- FeO (space group #15): r²SCAN+U maximum atomic magnetic moment μ$_{max}$ 3.37 μB, saturation magnetization 0.00 T, magnetic energy difference ΔE = E$_{other}$ − E$_{FM}$ (lowest-energy other order) -60 meV per magnetic atom; vs experiment: FeO (Fm-3m): ordered moment 4.03 μB (for Fe, for the composition Fe₀.₉₉O, at 8 K, by neutron diffraction, on a powder)
- Gd2PdAuSe5 (space group P-1): r²SCAN+rVV10 (remark: the magnetic order is undecided) maximum atomic magnetic moment μ$_{max}$ 7.01 μB, saturation magnetization 0.00 T, unsigned degree of spin polarisation at E$_{F}$ 0.00 %, magnetic energy difference ΔE = E$_{other}$ − E$_{FM}$ (lowest-energy other order) -3 meV per magnetic atom
- CrTi$_{3}$Se$_{6}$S$_{2}$ (space group #8): r²SCAN+rVV10 (remark: the magnetic order is undecided) maximum atomic magnetic moment μ$_{max}$ 2.62 μB, saturation magnetization 0.12 T, unsigned degree of spin polarisation at E$_{F}$ 40 %, magnetic energy difference ΔE = E$_{other}$ − E$_{FM}$ (lowest-energy other order) 1 meV per magnetic atom
- AgCrVO4 (space group Pmmn): r²SCAN+U maximum atomic magnetic moment μ$_{max}$ 2.57 μB, saturation magnetization 0.00 T, magnetic energy difference ΔE = E$_{other}$ − E$_{FM}$ (lowest-energy other order) -10 meV per magnetic atom
- Y2Re2O7 (space group Fd-3m): r²SCAN maximum atomic magnetic moment μ$_{max}$ 1.42 μB, saturation magnetization 0.00 T, magnetic energy difference ΔE = E$_{other}$ − E$_{FM}$ (lowest-energy other order) -78 meV per magnetic atom
- FeBi (space group #2): r²SCAN+rVV10 (remark: the magnetic order is undecided) maximum atomic magnetic moment μ$_{max}$ 2.90 μB, saturation magnetization 0.65 T, unsigned degree of spin polarisation at E$_{F}$ 43 %, magnetic energy difference ΔE = E$_{other}$ − E$_{FM}$ (lowest-energy other order) 0.0 meV per magnetic atom
- GeV$_{2}$S$_{4}$ (space group #164): r²SCAN maximum atomic magnetic moment μ$_{max}$ 2.43 μB, saturation magnetization 0.00 T, magnetic energy difference ΔE = E$_{other}$ − E$_{FM}$ (lowest-energy other order) -87 meV per magnetic atom
- Co$_{3}$ZrO$_{5}$ (space group #7): r²SCAN+U maximum atomic magnetic moment μ$_{max}$ 2.47 μB, saturation magnetization 0.00 T, magnetic energy difference ΔE = E$_{other}$ − E$_{FM}$ (lowest-energy other order) -57 meV per magnetic atom
- LiFeAsO$_{4}$ (space group #7): r²SCAN+U (remark: the magnetic order is undecided) maximum atomic magnetic moment μ$_{max}$ 3.37 μB, saturation magnetization 0.00 T, magnetic energy difference ΔE = E$_{other}$ − E$_{FM}$ (lowest-energy other order) 0.0 meV per magnetic atom
- Lu$_{2}$Fe$_{3}$Ru (space group #194): PBEsol maximum atomic magnetic moment μ$_{max}$ 1.67 μB, saturation magnetization 0.00 T, unsigned degree of spin polarisation at E$_{F}$ 0.00 %, magnetic energy difference ΔE = E$_{other}$ − E$_{FM}$ (lowest-energy other order) -14 meV per magnetic atom
- Co2GaF7 (space group C2/c): r²SCAN+U maximum atomic magnetic moment μ$_{max}$ 2.62 μB, saturation magnetization 0.00 T, magnetic energy difference ΔE = E$_{other}$ − E$_{FM}$ (lowest-energy other order) -8 meV per magnetic atom
- FeCoRhSbAs$_{4}$ (space group #186): r²SCAN+rVV10 maximum atomic magnetic moment μ$_{max}$ 2.57 μB, saturation magnetization 0.00 T, unsigned degree of spin polarisation at E$_{F}$ 0.00 %, magnetic energy difference ΔE = E$_{other}$ − E$_{FM}$ (lowest-energy other order) -6 meV per magnetic atom
- BiCu2O2(PO4) (space group Pnma): r²SCAN+U maximum atomic magnetic moment μ$_{max}$ 0.70 μB, saturation magnetization 0.00 T, magnetic energy difference ΔE = E$_{other}$ − E$_{FM}$ (lowest-energy other order) -19 meV per magnetic atom
- CuZr$_{2}$O$_{5}$ (space group #19): r²SCAN maximum atomic magnetic moment μ$_{max}$ 0.62 μB, saturation magnetization 0.00 T, magnetic energy difference ΔE = E$_{other}$ − E$_{FM}$ (lowest-energy other order) -36 meV per magnetic atom
- Ga$_{3}$CrTe$_{6}$ (space group #12): r²SCAN+rVV10 (remark: the magnetic order is undecided) maximum atomic magnetic moment μ$_{max}$ 3.17 μB, saturation magnetization 0.12 T, magnetic energy difference ΔE = E$_{other}$ − E$_{FM}$ (lowest-energy other order) 0.0 meV per magnetic atom
- CsMnCdBi$_{2}$ (space group #131): r²SCAN maximum atomic magnetic moment μ$_{max}$ 4.34 μB, saturation magnetization 0.27 T, unsigned degree of spin polarisation at E$_{F}$ 100 %, magnetic energy difference ΔE = E$_{other}$ − E$_{FM}$ (lowest-energy other order) 34.4 meV per magnetic atom
- LiAlV2O4 (space group P2/m): r²SCAN+U maximum atomic magnetic moment μ$_{max}$ 2.15 μB, saturation magnetization 0.00 T, magnetic energy difference ΔE = E$_{other}$ − E$_{FM}$ (lowest-energy other order) -372 meV per magnetic atom
- Y4B (space group Pmmn): r²SCAN (remark: the magnetic order is undecided) maximum atomic magnetic moment μ$_{max}$ 0.40 μB, saturation magnetization 0.17 T, unsigned degree of spin polarisation at E$_{F}$ 0.00 %, magnetic energy difference ΔE = E$_{other}$ − E$_{FM}$ (lowest-energy other order) 0.0 meV per magnetic atom
- MgTiNb$_{2}$ (space group #72): r²SCAN (remark: the magnetic order is undecided) maximum atomic magnetic moment μ$_{max}$ 0.46 μB, saturation magnetization 0.00 T, unsigned degree of spin polarisation at E$_{F}$ 0.00 %, magnetic energy difference ΔE = E$_{other}$ − E$_{FM}$ (lowest-energy other order) -2 meV per magnetic atom
- Mg4Mn3Ga3 (space group Pmna): r²SCAN maximum atomic magnetic moment μ$_{max}$ 3.57 μB, saturation magnetization 0.00 T, unsigned degree of spin polarisation at E$_{F}$ 0.00 %, magnetic energy difference ΔE = E$_{other}$ − E$_{FM}$ (lowest-energy other order) -42 meV per magnetic atom
- BaFe$_{2}$Se$_{4}$ (space group #97): r²SCAN maximum atomic magnetic moment μ$_{max}$ 3.37 μB, saturation magnetization 0.00 T, magnetic energy difference ΔE = E$_{other}$ − E$_{FM}$ (lowest-energy other order) -535.3 meV per magnetic atom; vs experiment: BaFe2Se4 (I4/m): ordered moment 2.09 μB (for Fe, at 2 K, by neutron diffraction, on a powder)
- Ti$_{4}$C (space group #65): r²SCAN (remark: the magnetic order is undecided) maximum atomic magnetic moment μ$_{max}$ 0.19 μB, saturation magnetization 0.15 T, unsigned degree of spin polarisation at E$_{F}$ 14 %, magnetic energy difference ΔE = E$_{other}$ − E$_{FM}$ (lowest-energy other order) 2 meV per magnetic atom
- CuMn(CO$_{3}$)$_{2}$ (space group #13): r²SCAN+U maximum atomic magnetic moment μ$_{max}$ 4.27 μB, saturation magnetization 0.00 T, magnetic energy difference ΔE = E$_{other}$ − E$_{FM}$ (lowest-energy other order) -11 meV per magnetic atom
- Bi$_{2}$CuCoO$_{6}$ (space group #87): r²SCAN+U+rVV10 maximum atomic magnetic moment μ$_{max}$ 2.78 μB, saturation magnetization 0.21 T, magnetic energy difference ΔE = E$_{other}$ − E$_{FM}$ (lowest-energy other order) 83 meV per magnetic atom